HSEsol predicts that W4CuAgGa2 (space group Pm, monoclinic) (+1.5% equibiaxial strain in (001)) has a computed E_gap of 0.00 eV.

HSE06 gives Ta2WMo6 (space group C2/m) (+1% uniaxial strain along [001]) a computed E_gap of 0.00 eV.

WC gives Sc2Ni6B (space group Fm-3m, cubic) a computed E_gap of 0.00 eV.

HISS+SOC gives Hf6AlGa2N3 (space group C2/m, monoclinic) a computed E_gap of 0.00 eV.

PBEsol predicts that CoPd2 (space group C2/m) (spins ferromagnetic) has a computed E_gap of 0.00 eV.

WC predicts that Ga4PAsSb2 (space group Amm2, orthorhombic) (at p = 1.5 GPa) (remark: doubtful: the gap is so narrow that the bands may be crossed or inverted) has a computed E_gap of 0.07 eV.

As measured, unstrained AgAlS2 (chalcopyrite, I-42d) has a band gap of 3.13 eV. r2SCAN predicts that AgAlS2 (space group P3m1, trigonal) ([11-20] axis strained uniaxially by -0.5%) has a computed E_gap of 2.30 eV.

HSE06 gives GaBN2 (space group P-4m2) (+1% uniaxial strain along [110]) a computed E_gap of 4.35 eV.

HSE06 gives NiHf (space group R-3m) a computed E_gap of 0.00 eV.

AM05 predicts that CoGaAl2 (space group Cmcm) has a computed E_gap of 0.00 eV.

HSE06+D3(BJ) gives S2As2O9 (space group P21/c, monoclinic) a computed E_gap of 6.01 eV.

PBEsol predicts that In2Ga2BAs5 (space group Imm2, orthorhombic) (Imm2 ordering, 60% unlike pairs) (remark: doubtful: it relaxed to a cell whose proportions differ from the given one's by over 8%) has a computed E_gap of 0.00 eV.

r2SCAN gives Sc8Ge4TeSe3 (space group R-3m, rhombohedral) a computed E_gap of 0.00 eV.

HISS gives TiPdNi2Ge2 (space group P4mm) a computed E_gap of 0.00 eV.

HSE06+D3 gives C7H4Cl2O (space group P21, monoclinic) a computed E_gap of 3.81 eV.

In the lab, GeO2 (rutile, P42/mnm) shows a band gap of 4.68 eV (10 K, optical absorption). evGW@r²SCAN gives alpha-PbO2-type GeO2 (space group Pbcn, orthorhombic) a computed E_gap of 5.19 eV.